Calculations on the sodium platinum iodide Na2PtI6 (R-3) with HSEsol yield a computed minimum direct band gap of 2.014 eV.
With AM05, we obtain for KRhTe2 (P-3m1) a computed minimum direct band gap of 0.781 eV.
With HSE06, we obtain for the tin tantalum niobium oxide SnTaNbO6 (Cm) (ε_biax = +1% in the (001) plane, all other strains zero) (remark: doubtful: a control may not isolate what it is meant to, or may not be quite as described) a computed minimum direct band gap of 3.892 eV.
Calculations on AgYSSe (Cmm2) with r²SCANh yield a computed minimum direct band gap of 1.918 eV.
Calculations on Ag2POF5 (Imm2) with HSE06 yield a computed minimum direct band gap of 3.780 eV.
With GW (G0W0@r²SCAN), we obtain for the strontium aluminum sulfide SrAl2S4 (I422) (-1.6% isotropic strain within the (110) plane) a computed minimum direct band gap of 5.704 eV.
Calculations on Y2Ge2O7 (C2/m) with GW (G0W0@r²SCAN) yield a computed minimum direct band gap of 6.483 eV.
Calculations on BaNb2O6 (C2/m) with optB88-vdW yield a computed minimum direct band gap of 3.392 eV. As measured, BaNb2O6 (C2221) has a band gap of 3.77 eV (powder, diffuse reflectance).